formula; space group; case; theory; average volume per atom [A^3/atom]; experiment
lead; Fm-3m; -; r2SCAN meta-GGA; 31.1; volume = 30.33 Å³/atom (diffraction)
Ga3B3N5Sb; P3m1; -; PBE+D3(BJ); 10.5; -
B2NP; P3m1; +2% (11-20) biaxial strain; PET-MAD-S 1.6 (machine-learned potential); 9.1; -
TiTaSiGe; Pmmm; -; PET-OMat-S (machine-learned potential); 16.1; -
PtAu; P4/mmm; +0.5% (110) biaxial strain; PET-OMAD-S (machine-learned potential); 15.9; -
bismuth oxide; Fd-3m; -; DFT-LDA; 16.6; Bi2O3 (P-421c): volume = 16.88 Å³/atom (diffraction)
germanium monosulfide; R3m; +1.5% (0001) biaxial strain; DFT-LDA; 19.1; unstrained GeS (Pnma): volume = 20.54 Å³/atom (diffraction)
HfZr2GeO8; P2/m; -; DFT (PBE); 12.2; -
rocksalt tin telluride; -; -; PET-OMat-S (machine-learned potential); 32.8; volume = 31.45 Å³/atom (diffraction)
TiHfCN; P4/mmm; +2% (001) biaxial strain; PET-MAD-S 1.6 (machine-learned potential); 11.4; -
Ni3In2Bi2; C2/m; +2.4% (010) biaxial strain; MACE-MPA-0 (machine-learned potential); 20.3; -
Pb3C2Ge; P3m1; -; DFT (PBE); 23.9; -
TiSn3S8; R-3m; +2% [11-20] uniaxial strain; PET-MAD-S 1.6 (machine-learned potential); 23.1; -
Eu4IrTl; F-43m; -; PBE+U; 32.9; -
ordered SnS0.5Se0.5; R-3m; -; DFT-LDA; 24.2; -
WTiS3Te; P3m1; -; rev-vdW-DF2; 20.1; -
PbPdO2; Imma; -; r2SCAN meta-GGA; 15.2; volume = 15.05 Å³/atom (diffraction)
Cu3AgI4; P-43m; -; r2SCAN meta-GGA; 29.1; -
alpha-LiH2N; -; -4.5% (110) biaxial strain; r2SCAN+D4; 7.2; unstrained LiH2N (I-4): volume = 8.13 Å³/atom (diffraction)
NbW2C3; P-6m2; ordered, space group P3m1, 33% unlike pairs; r2SCAN meta-GGA; 12.4; -
ordered In0.5Ga0.5Te; R3m; -; SevenNet-l3i5+D3(BJ) (machine-learned potential); 31.8; -
silver aluminum sulfide; P3m1; -; PET-MAD-S 1.6 (machine-learned potential); 18.4; volume = 18.14 Å³/atom (diffraction)
ordered Ba0.5Sr0.5TiO3; Pm; -0.8% (100) biaxial strain; PET-OMAD-S (machine-learned potential); 12.2; -
Hf2Nb3; Fmmm; -; DFT (PBE); 19.6; -